When CsTmS$_2$ in R$\bar{3}$m, #166 is calculated with SevenNet-0 (machine-learned potential), the average volume per atom is 29 Å^3/atom.
When silver thioaluminate (AgAlS$_2$) in R$\bar{3}$m, #166 is calculated with PET-OMat-S+D3(BJ) (machine-learned potential), the average volume per atom is 19 Å^3/atom. Measurements on AgAlS2 (P3m1) find a volume of 18.14 Å³/atom (diffraction).
When SrNiGa$_3$ in I4mm, #107 is calculated with r²SCAN+rVV10, the average volume per atom is 19 Å^3/atom.
When V$_2$Fe$_3$NiZn$_6$ in I4mm, #107 is calculated with DFT-r2SCAN (remark: doubtful), the average volume per atom is 13 Å^3/atom.
When Cu$_3$SbSe$_4$ in Pmm2, #25 is calculated with DFT-PBEsol, the average volume per atom is 22 Å^3/atom. In the lab, Cu3SbSe4 (I-42m) shows a volume of 22.59 Å³/atom (diffraction).
When CaMgAu$_2$ in R$\bar{3}$m, #166 is calculated with DFT-PBEsol, the average volume per atom is 21 Å^3/atom.
We ran DFT-r2SCAN on Zr$_2$TaWSi$_2$ in Pmn2$_1$, #31 and found that its average volume per atom is 17 Å^3/atom.
We ran DFT-PBEsol on MgBePo$_2$ in P$\bar{4}$m2, #115 and found that its average volume per atom is 30 Å^3/atom.